{"compound": "chalcopyrite cadmium silicon arsenide", "space_group": "I-42d, no. 122", "system": "+2% uniaxial strain along [001], other dimensions held", "method": "DFT-r2SCAN", "electron band mass [m_0]": 0.07}
{"compound": "F6 Na1 Rh1 Sr1", "space_group": "P312, no. 149", "method": "DD-RSH-CAM", "calculated min. direct gap [eV]": 9.422}
{"compound": "ordered GeS0.5Se1.5", "system": "2D form", "method": "DFT (LDA)", "density of states within about 0.2 eV of the Fermi energy [states/eV per atom]": 0.279}
{"compound": "Mo5 V1", "space_group": "C2/m, no. 12", "method": "DFT (LDA)", "density of states within about 0.2 eV of the Fermi energy [states/eV per atom]": 0.554}
{"compound": "dimagnesium carbide", "space_group": "Fm-3m, no. 225", "system": "-1.5% biaxial strain in the (001) plane", "method": "DFT-r2SCAN", "average volume per atom [Å^3/atom]": 13}
{"compound": "In2 N1 Ti6", "space_group": "P-3m1, no. 164", "method": "r2SCAN+SOC", "formation enthalpy [eV/atom]": -0.7}
{"compound": "Cr2 I1 Li1 O6", "space_group": "R3, no. 146", "method": "DFT-HSE06", "average volume per atom [Å^3/atom]": 11}
{"compound": "ZrSnSSe3", "space_group": "Cm", "method": "r2SCAN+D3(BJ)-ATM", "average volume per atom [Å^3/atom]": 26}
{"compound": "carbon dioxide", "space_group": "P42/mnm, no. 136", "system": "at 4 GPa", "method": "SevenNet-l3i5+D3(BJ) (machine-learned potential)", "lowest optical phonon frequency at Γ (imaginary shown as negative) [cm^-1]": 99.86}
{"compound": "Mg4CeNdSi4", "space_group": "I4/mmm", "method": "DFT-HSE06", "calculated band gap [eV]": 0.0}
{"compound": "Ga1 Tl2 Zr1", "space_group": "I4/mmm, no. 139", "method": "PET-OMat-S (machine-learned potential)", "formation enthalpy [eV/atom]": 0.0}
{"compound": "Mo1 N1 O2 Sr1", "space_group": "P4/mmm, no. 123", "method": "RPA@r2SCAN", "formation enthalpy [eV/atom]": -1.9}
{"compound": "Cu4AgGa", "space_group": "Cmmm", "system": "on the lattice of Au4AgGa", "method": "DFT-r2SCAN", "average nearest-neighbor distance [angstrom]": 2.623, "⟨d_NN⟩ (Cu site, 14-fold coordination) [angstrom]": 3.014}
{"compound": "ordered In0.25Ga0.125Al0.625N", "space_group": "Cm, no. 8", "method": "DFT-r2SCAN", "cell length a [angstrom]": 11.85, "unit-cell parameter b [angstrom]": 3.208, "unit cell dimension c [angstrom]": 11.21, "calculated density [g/cm^3]": 4.844, "average nearest-neighbor distance [angstrom]": 1.922, "β (conventional cell) [°]": 118.4}
{"compound": "chromium sulfide chloride", "space_group": "P3m1, no. 156", "system": "at 4 GPa", "method": "HLE17", "largest on-site spin moment [μ_B]": 3.331}
{"compound": "bismuth sulfide", "space_group": "Pccn, no. 56", "method": "DFT-HSE06", "calculated band gap [eV]": 2.4, "expt.": "Bi2S3 (orthorhombic, Pnma): band gap 1.3 eV"}